DFT results

At the PET-MAD-S 1.6 (machine-learned potential) level, trigonal Ga3PAsSb (P3m1, No. 156) (lattice fixed to that of In3PAsSb) shows a bulk modulus B_0 of 24 GPa.

According to PET-OMat-S (machine-learned potential), orthorhombic IrNiGe2 (Pmc2_1, No. 26) has a bulk modulus B_0 of 150 GPa.

At the MACE-MPA-0 (machine-learned potential) level, spinel copper(II) gallate shows a bulk modulus B_0 of 145 GPa.

According to MACE-MPA-0 (machine-learned potential), tetragonal ScSbO4 (I4_1/amd, No. 141) has a bulk modulus B_0 of 150 GPa.

According to rev-vdW-DF2, trigonal cadmium sulfide (P3_221, No. 154) (lattice fixed to that of HgS) has a bulk modulus B_0 of 48 GPa. Experimentally, unstrained CdS (P63mc) has a bulk modulus of 62 GPa.

According to DFT-PBEsol, orthorhombic MoTi3Si4 (Pmmm, No. 47) has a bulk modulus B_0 of 158 GPa.

According to PBE+D3(BJ), hexagonal SnSSe (P-6m2, No. 187) (lattice fixed to that of WSSe) has a bulk modulus B_0 of 72 GPa.

At the PET-OMAD-S (machine-learned potential) level, tetragonal tantalum arsenide (I4_1md, No. 109) shows a bulk modulus B_0 of 179 GPa.

According to DFT-PBEsol, B1 lutetium monosulfide has a bulk modulus B_0 of 118 GPa.

At the DFT-PBEsol level, body-centered cubic niobium shows a bulk modulus B_0 of 180 GPa. When it is measured, the bulk modulus is 171.8 GPa (bcc, single crystal).

At the MACE-MPA-0 (machine-learned potential) level, orthorhombic Ti2N2O (Cmc2_1, No. 36) shows a bulk modulus B_0 of 70 GPa.

According to BLYP, cubic NaPbI3 (Pm-3m, No. 221) has a bulk modulus B_0 of 12 GPa.

According to MACE-MPA-0 (machine-learned potential), monoclinic ordered Mg0.375Cd0.5Hg0.125Te (Pm, No. 6) has a bulk modulus B_0 of 34 GPa.

According to EAM (force field), MoCo2 (P63/mmc) has a bulk modulus B_0 of 174 GPa.

At the MACE-MPA-0 (machine-learned potential) level, La2FeAlO6 (Fm-3m) shows a bulk modulus B_0 of 161 GPa.

According to DFT-PBEsol, theta-Ga2Cu (P4/mmm, No. 123) (lattice fixed to that of Al2Cu) has a bulk modulus B_0 of 89 GPa.

At the MACE-MPA-0+D3(BJ) (machine-learned potential) level, LaGaO3 (Pm-3m) shows a bulk modulus B_0 of 198 GPa. In experiments on LaGaO3 (Pnma), the bulk modulus is 165 GPa (second-order Birch-Murnaghan fit to published V-P data).

At the PET-OMAD-S (machine-learned potential) level, orthorhombic WAl (Cmmm, No. 65) shows a bulk modulus B_0 of 202 GPa.

According to PET-OMAD-S (machine-learned potential), NbSiC2 (Pm) has a bulk modulus B_0 of 178 GPa.

At the PET-MAD-S 1.6 (machine-learned potential) level, tetragonal BaAlS2F (P4/mmm, No. 123) shows a bulk modulus B_0 of 82 GPa.

According to PET-MAD-S 1.6 (machine-learned potential), rhombohedral ordered In0.4Ga0.6P (R3m, No. 160) has a bulk modulus B_0 of 72 GPa.

According to GFN1-xTB (tight binding), rhombohedral Ga3ScO6 (R3, No. 146) (lattice fixed to that of Ga3AlO6) has a bulk modulus B_0 of 112 GPa.

According to SevenNet-l3i5 (machine-learned potential), trigonal SrHfI2 (P-3m1, No. 164) has a bulk modulus B_0 of 46 GPa.

According to SevenNet-0 (machine-learned potential), orthorhombic BaPdS2 (Imma, No. 74) has a bulk modulus B_0 of 57 GPa.